Formula; Space group; System; Method; Average volume per atom [Å3/atom]; measured
monoclinic Sn5CdTe6; C2/m; +2% uniaxial deformation along [010]; PET-OMat-S (machine-learned potential); 32.4; -
In3Se4; R-3m; -2.4% uniaxial strain along [1-100]; r2SCAN+D3(BJ); 25.0; -
Ni3HgAl2; P4/mmm; -; GGA-PBEsol; 12.8; -
hexagonal LaLuNi4Ga2; P-6m2; -; HSE06; 16.9; -
La2AgAs2O; C2/m; +0.8% uniaxial strain along [001]; MACE-MPA-0+D3(BJ) (machine-learned potential); 21.8; -
monoclinic ZrTaW2C4; C2/m; pressurized to 1.5 GPa; GGA-PBEsol; 10.9; -
orthorhombic HfVNb2N2; Amm2; -; MACE-MPA-0 (machine-learned potential); 13.4; -
Ca3Al3Sn2VO14; P321; -; r²SCAN; 12.5; -
tetragonal BaMg4GeSi2; P4/mmm; -; SevenNet-0 (machine-learned potential); 23.4; -
alpha-tungsten(VI) chloride; -; -; r2SCAN+D3(BJ); 25.3; volume 25.50 Å³/atom (diffraction)
BSiAsN4; R3; -; PET-OMat-S (machine-learned potential); 13.2; -
tetragonal MgCoGa; P4/nmm; -; r²SCAN; 15.7; -
orthorhombic Cs2PtSb2; Cmcm; -; GGA-PBEsol; 38.0; -
Au9AlSn2; P4/mmm; -; N12; 18.1; -
monoclinic Ag5Au2; C2/m; (100) biaxial strain, ε = -1%; GGA-PBEsol; 16.6; -
monoclinic zirconium(IV) molybdate (ZrMo2O8); C2/m; +1.6% uniaxial deformation along [001]; rev-vdW-DF2; 15.3; unstrained ZrMo2O8 (C2/c): volume 13.00 Å³/atom (diffraction)
Ti2Al2C3; C2/m; -; r²SCAN; 11.3; -
monoclinic NiPtBi3; P21/m; -; HSE06; 23.2; -
triclinic C6H6Cl6FeO9Ru2; P-1; pressurized to 1 GPa; rVV10; 14.9; C6H6Cl6FeO9Ru2 (P-1) at ambient pressure: volume 16.04 Å³/atom (120 K, diffraction)
BaPd2; P6/mmm; -; r²SCAN; 26.0; -
NbSe2; Fmm2; -; LDA; 21.1; NbSe2 (P-6m2): volume 22.24 Å³/atom (diffraction)
trigonal CsHgTlCl6; P312; -; PET-OMAD-S (machine-learned potential); 34.3; -
hexagonal Ti5Ta; P-62m; +1.2% uniaxial deformation along [0001]; r²SCAN; 17.6; -
rhombohedral In3Ga4P4As3; R3m; (0001) biaxial strain, ε = -4.5%; GGA-PBEsol; 21.9; -
BaMg2Si2O7; C2/c; +1% uniaxial strain along [100]; PET-OMAD-S (machine-learned potential); 13.2; unstrained BaMg2Si2O7 (C2/c): volume 13.19 Å³/atom (diffraction)
orthorhombic NiVO4; Imma; (001) biaxial strain, ε = -1.2%; r²SCAN; 9.6; -
orthorhombic WTa; Cmme; -; r²SCAN; 16.9; -
rhombohedral MgSbSe3; R-3; -; LDA; 25.0; -
monoclinic molybdenum(IV) selenide (MoSe2); C2/m; (100) biaxial strain, ε = +1.5%; LDA; 19.8; -
triclinic Ba4Ge2N4Br2ICl; P1; -; MACE-MPA-0 (machine-learned potential); 29.3; -
Bi2SO5; Cm; at 5 GPa; HSE06; 13.4; -
HgSe; I-43m; -; LDA; 36.0; HgSe (F-43m): volume 28.15 Å³/atom (diffraction)